Simulation summary

NbAlSc$_{2}$O$_{7}$ [#8] was studied in HSE06, where its calculated widest gap near the Fermi level equals 5.885 eV and its calculated gap between filled and empty levels equals 5.885 eV.
A zinc dopant on an antimony site (5-fold site) in stibnite Sb$_{2}$S$_{3}$ (substituted fraction x = 1/16) was studied in HSE06+D3(BJ), where its calculated widest gap near the Fermi level equals 1.655 eV and its calculated gap between filled and empty levels equals 0.000 eV. Experimentally, undoped Sb2S3 (orthorhombic, Pnma) has a band gap of 1.7 eV (300 K).
A neutral Te-on-Pb antisite (next to 2 S and 4 Te) in Pb2STe [P-1] (32-atom cell) was studied in M06-SX, where its calculated widest gap near the Fermi level equals 0.811 eV and its calculated gap between filled and empty levels equals 0.811 eV.
Within HSE06, In substituting for Si in Ag2HgSiS3Se [Cm] (1 in 4) is found to have a calculated widest gap near the Fermi level of 1.293 eV and a calculated gap between filled and empty levels of 0.000 eV.
Within HSE06, a neutral missing tellurium atom (site 1 of 2) in Mo$_{6}$CaTe$_{6}$ [#174] (26-atom simulation cell) is found to have a calculated widest gap near the Fermi level of 0.259 eV and a calculated gap between filled and empty levels of 0.259 eV.
Within GGA-PBEsol, a neutral missing lanthanum atom (site 3 of 4) in LuYLa$_{4}$O$_{9}$ [#8] (30-atom simulation cell) is found to have a calculated widest gap near the Fermi level of 3.283 eV and a calculated gap between filled and empty levels of 0.000 eV.
B1 SrS was studied in r²SCAN, where its calculated widest gap near the Fermi level equals 2.922 eV and its calculated gap between filled and empty levels equals 2.922 eV. Experiment gives SrS (Fm-3m) a band gap of 4.3 eV (rock salt, indirect).
Within HSE06, a carbon dopant on an oxygen site (site 1 of 2) in trirutile Ta$_{2}$ZnO$_{6}$ (x_C = 4.17%) is found to have a calculated widest gap near the Fermi level of 2.072 eV, a calculated gap between filled and empty levels of 2.072 eV and a net spin moment of the cell of 2 μB. When undoped Ta2ZnO6 (Pbcn) is measured, the band gap is 4.36 eV.
stannite-type ZnCu$_{2}$GeSe$_{4}$ was studied in r²SCAN0 (remark: doubtful), where its calculated widest gap near the Fermi level equals 1.661 eV. As measured, ZnCu2GeSe4 (phase not stated) has a band gap of 1.6 eV (direct).
A tin dopant on a silicon site in MgBa$_{2}$Si$_{2}$O$_{7}$ [#15] (substituted fraction x = 1/8) was studied in HSE06, where its calculated widest gap near the Fermi level equals 5.431 eV and its calculated gap between filled and empty levels equals 5.431 eV. When MgBa2Si2O7 (phase not stated) is measured, the band gap is 7.44 eV (approximate, host of Eu-doped phosphor, photoluminescence excitation).
Within HSE06, a hafnium dopant on a lanthanum site in RuLa$_{2}$BaO$_{6}$ [#148] (substituted fraction x = 1/8) (remark: doubtful: the run may have ended in a false, metastable or unconverged electronic or spin state) is found to have a calculated widest gap near the Fermi level of 1.484 eV, a calculated gap between filled and empty levels of 0.000 eV and a largest spin moment on one atom of 1.590 μB.
Within HSE06, a sulfur dopant on an oxygen site (site 3 of 3) in beta-Lu$_{2}$Si$_{2}$O$_{7}$ (substituted fraction x = 1/28) is found to have a calculated widest gap near the Fermi level of 5.426 eV and a calculated gap between filled and empty levels of 5.426 eV. Measurements on undoped Lu2Si2O7 (C2/m) find an optical gap of 7.15 eV (10 K, exciton peak in synchrotron VUV luminescence excitation).
Within r²SCAN, F substituting for O (site 3 of 3) in Sc3NO3 [P21/m] (1 in 12) is found to have a calculated widest gap near the Fermi level of 1.754 eV and a calculated gap between filled and empty levels of 0.000 eV.
NbGa5Se9 [P1] (middle pair) was studied in AM05 (remark: doubtful), where its calculated widest gap near the Fermi level equals 0.657 eV.
Within rVV10, TaCl$_{3}$Br [#71] (remark: doubtful) is found to have a calculated widest gap near the Fermi level of 1.120 eV.
A boron dopant on a zinc site in pyrite-type ZnO$_{2}$ (substituted fraction x = 1/8) was studied in GGA-PBEsol (remark: doubtful), where its calculated widest gap near the Fermi level equals 1.406 eV. As measured, ZnO2 (Pa-3) has a band gap of 4.6 eV (nanostructure, optical absorption).